formula; symmetry; expt.; method; remark; energy of formation [eV/atom]
HfSnSi2O8; I-4m2; -; SevenNet-0 (machine-learned potential); -; -2.66
ZrTiSi2; Pmc2_1, No. 26; -; PET-MAD-S 1.6 (machine-learned potential); -; -0.86
Li2Mn3C2; Pbam, No. 55; -; DFT (PBE); -; 0.06
Mg3Zn5S7Se; P3m1, No. 156; -; DFT (PBEsol); -; -1.02
W5Ta; Cmmm, No. 65; -; rev-vdW-DF2; doubtful: it includes the strain energy of another functional's geometry; -0.04
LiAuO; Fddd; -; DFT (PBEsol); doubtful: it includes the strain energy of another functional's geometry; -0.94
PtCo3Sn2Si2; Pm, No. 6; -; DFT (r2SCAN); -; -0.11
K2NaAlAs2; Ibam, No. 72; -; MACE-MPA-0 (machine-learned potential); -; -0.58
MgGeAs2; Pna21; -; DFT (PBEsol); -; -0.23
Ti2VCN2; P-3m1, No. 164; -; SCAN; doubtful: it includes the strain energy of another functional's geometry; -1.40
Cs2Fe4Zn2O7; P42/mnm; -; PBE+U; -; -1.50
D022 VAl3; I4/mmm; formation enthalpy = -111 kJ/mol (at 298 K, by calorimetry); PET-OMat-S (machine-learned potential); -; -0.28